BaMgTe2 [R-3m] by r2SCAN meta-GGA (remark: without LO-TO splitting) => maximum zone-center phonon frequency (no LO-TO splitting) 201 cm⁻¹
Ag1 F6 Ga1 Sn1 [P3], under biaxial strain of -1.5% in the (0001) plane by r2SCAN meta-GGA (remark: without LO-TO splitting) => maximum zone-center phonon frequency (no LO-TO splitting) 536 cm⁻¹
Cs1 F6 Li1 Pb1 [P312] by DFT (PBEsol) (remark: without LO-TO splitting) => maximum zone-center phonon frequency (no LO-TO splitting) 488 cm⁻¹
F6 Rb1 Tc1 [Fm-3m] by SevenNet-0 (machine-learned potential) (remark: without LO-TO splitting) => maximum zone-center phonon frequency (no LO-TO splitting) 586 cm⁻¹
InGa3Al3As7 [R3m] by DFT (PBEsol) (remark: without LO-TO splitting) => maximum zone-center phonon frequency (no LO-TO splitting) 374 cm⁻¹
Ca5OSe4 [I-4m2] by r2SCAN meta-GGA (remark: without LO-TO splitting) => maximum zone-center phonon frequency (no LO-TO splitting) 326 cm⁻¹
Mo1 Nb1 W4 [C2/m], uniaxial strain ∥ [010]: +3% by r2SCAN meta-GGA (remark: without LO-TO splitting) => maximum zone-center phonon frequency (no LO-TO splitting) 271 cm⁻¹
Co1 Fe1 Ta4 [I422] by SevenNet-0 (machine-learned potential) (remark: without LO-TO splitting) => maximum zone-center phonon frequency (no LO-TO splitting) 239 cm⁻¹
Pb1 S1 Se4 Zn4 [I-4m2] by HSE06 hybrid DFT (remark: without LO-TO splitting) => maximum zone-center phonon frequency (no LO-TO splitting) 289 cm⁻¹
Gd1 O4 V1 [I4<sub>1</sub>/amd] by DFT (PBEsol) (remark: without LO-TO splitting) => maximum zone-center phonon frequency (no LO-TO splitting) 889 cm⁻¹ [experiment: highest zone-centre phonon = 884 cm⁻¹ (Raman)]
Ag1 In1 O4 Zn2 [I-42m] by r2SCAN meta-GGA (remark: without LO-TO splitting) => maximum zone-center phonon frequency (no LO-TO splitting) 576 cm⁻¹
PbMnBr2I2 [C2/m], on the lattice of PbCdBr2I2 by MACE-MPA-0+D3(BJ) (machine-learned potential) (remark: without LO-TO splitting) => maximum zone-center phonon frequency (no LO-TO splitting) 157 cm⁻¹
Mg3Zn3S4Se2 [P4mm] by PET-OMat-S (machine-learned potential) (remark: without LO-TO splitting) => maximum zone-center phonon frequency (no LO-TO splitting) 321 cm⁻¹
Cu1 La2 Li1 O2 S2 [P-4m2], under biaxial strain of +1.6% in the (100) plane by r²SCAN+D4 (remark: without LO-TO splitting) => maximum zone-center phonon frequency (no LO-TO splitting) 484 cm⁻¹
Rh [P63/mmc] by r2SCAN meta-GGA (remark: without LO-TO splitting) => maximum zone-center phonon frequency (no LO-TO splitting) 246 cm⁻¹
Pb3 Se1 Sn2 Te4 [R-3m], (11-20) biaxial strain, ε<sub>∥</sub> = +1.6%, ε<sub>⊥</sub> = 0 by HSE06 hybrid DFT (remark: without LO-TO splitting) => maximum zone-center phonon frequency (no LO-TO splitting) 133 cm⁻¹
As2 Br1 I1 Sr4 [R-3m] by PET-OMat-S (machine-learned potential) (remark: without LO-TO splitting) => maximum zone-center phonon frequency (no LO-TO splitting) 177 cm⁻¹
Ca1 Mn2 P2 [P-3m1] by DFT (PBEsol) (remark: without LO-TO splitting) => maximum zone-center phonon frequency (no LO-TO splitting) 406 cm⁻¹
Cu3 Hg2 [C2/m] by DFT (PBEsol) (remark: without LO-TO splitting) => maximum zone-center phonon frequency (no LO-TO splitting) 200 cm⁻¹
MgAuGaSe3 [Cm] by DFT (PBEsol) (remark: without LO-TO splitting) => maximum zone-center phonon frequency (no LO-TO splitting) 290 cm⁻¹
N4 Nb1 Ti3 [Pm-3m] by r2SCAN meta-GGA (remark: without LO-TO splitting) => maximum zone-center phonon frequency (no LO-TO splitting) 563 cm⁻¹
Mo3 Ta1 Ti2 [Cmmm], uniaxial strain ∥ [100]: -1% by EAM (force field) (remark: without LO-TO splitting) => maximum zone-center phonon frequency (no LO-TO splitting) 291 cm⁻¹
YScIn2N4 [I4/mmm] by HSE06 hybrid DFT (remark: without LO-TO splitting) => maximum zone-center phonon frequency (no LO-TO splitting) 511 cm⁻¹
In1 N1 Zr2 [R3m] by MACE-MPA-0 (machine-learned potential) (remark: without LO-TO splitting) => maximum zone-center phonon frequency (no LO-TO splitting) 428 cm⁻¹
Pb5 Si3 [Cm], same cell size and shape as Sn<sub>5</sub>Si<sub>3</sub> by DFT (PBEsol) (remark: without LO-TO splitting) => maximum zone-center phonon frequency (no LO-TO splitting) 340 cm⁻¹
xenotime-type LuPO<sub>4</sub>, uniaxial strain ∥ [001]: +1.5% by r2SCAN meta-GGA (remark: without LO-TO splitting) => maximum zone-center phonon frequency (no LO-TO splitting) 1060 cm⁻¹ [experiment: unstrained LuPO4 (I41/amd): highest zone-centre phonon = 1067 cm⁻¹ (295 K, micro-Raman)]
Mo1 Se1 Te1 [P-3m1], same cell size and shape as ZrSeTe by rVV10 (remark: without LO-TO splitting) => maximum zone-center phonon frequency (no LO-TO splitting) 180 cm⁻¹
Ga5 In1 Sb6 [P3m1] by r2SCAN meta-GGA (remark: without LO-TO splitting) => maximum zone-center phonon frequency (no LO-TO splitting) 224 cm⁻¹
YAg2Zn2 [I4/mmm], +1.2% biaxial strain in the (110) plane by PET-OMat-S (machine-learned potential) (remark: without LO-TO splitting) => maximum zone-center phonon frequency (no LO-TO splitting) 216 cm⁻¹
TiF [R-3m] by rVV10 (remark: without LO-TO splitting) => maximum zone-center phonon frequency (no LO-TO splitting) 510 cm⁻¹
Al1 Ga1 Ni1 Pd1 [P4mm] by SevenNet-l3i5 (machine-learned potential) (remark: doubtful: it relaxed to a cell whose proportions differ from the given one's by over 8%; without LO-TO splitting) => maximum zone-center phonon frequency (no LO-TO splitting) 281 cm⁻¹
As2 Be2 Sr1 [I4/mmm] by BEEF-vdW (remark: without LO-TO splitting) => maximum zone-center phonon frequency (no LO-TO splitting) 513 cm⁻¹